Simulation summary

PET-OMAD-S (machine-learned potential) predicts that orthorhombic tridymite (SiO2) [C2221] (-1% biaxial strain in the (001) plane) has a lowest ω_opt(Γ) (< 0 if imaginary) of 39.92 cm⁻¹. HSE06@PBE predicts that AgAsS2 [R-3m, rhombohedral] has a computed minimum direct band gap of 1.730 eV. In the lab, AgAsS2 (phase not stated) shows a smallest direct gap of 2.14 eV (293 K, photoconductivity spectral maximum). DFT (LDA) predicts that the tantalum molybdenum sulfide TaMo3S8 [Imm2, orthorhombic] (-0.75% biaxial strain in the (010) plane) has a density of states within about 0.4 eV of the Fermi energy of 0.277 states/eV per atom. r2SCAN+rVV10 predicts that the tungsten molybdenum carbide WMoC [I-4m2, tetragonal] has a computed Eg of 0.0 eV. revPBE gives the scandium indium nitride ScInN2 [R-3m, rhombohedral] a me* of 0.73 m_e. DFT-PBE gives Ba2HgB2O6 [R-3m] (at 12 GPa) a mean atomic volume of 13 Å³/atom. PBE+D3(BJ) predicts that a sheet of C has a mean in-plane stiffness (2D Young's modulus) of 348.4 N/m. DFT (r2SCAN) predicts that a two-dimensional crystal of Sn3GeS8 (+2% uniaxial strain along a shortest lattice vector) has a total energy per atom referenced to zero strain of 3.315 meV atom⁻¹ and a 2D uniaxial stress σ (positive in tension) of 1.413 N/m. rev-vdW-DF2 gives PdTe2 [P-3m1] (on the lattice of NiTe2) a mean NN distance of 2.675 Å and a ⟨d⟩ from the Pd site to its 6 NNs of 2.675 Å. DFT-PBEsol predicts that the Sr-Be-Ti-Pb compound SrBeTiPb2 [P4/nmm, tetragonal] (-1.5% biaxial strain in the (001) plane) has a near-EF spin polarization of -19.82 %. HSE06@PBE predicts that Al3AsSb2 [P3m1, trigonal] has a computed minimum direct band gap of 0.746 eV. PBE+D3(BJ) predicts that gadolinium oxide bromide [P4/nmm, tetragonal] (-1% biaxial strain in the (001) plane) has a strain along the (001) plane normal of 2.189 %. LDA+U gives beta-manganese(IV) oxide (-1.5% biaxial strain in the (001) plane, other dimensions held) a computed minimum direct band gap of 0.429 eV. In the lab, unstrained MnO2 (P42/mnm) shows a band gap of 0.26 eV (powder). DFT-PBE gives LaLi2In [Fm-3m] (at 0.5 GPa) a mean atomic volume of 23 Å³/atom. DFT-PBE predicts that rutile WO2 [P42/mnm] has a mean atomic volume of 11 Å³/atom. As measured, WO2 (P21/c) has a volume of 11.09 Å³/atom (diffraction). HSE06@PBE predicts that Cs2TaNbO6 [Pmm2] (-2.4% biaxial strain in the (001) plane) has a computed minimum direct band gap of 4.124 eV.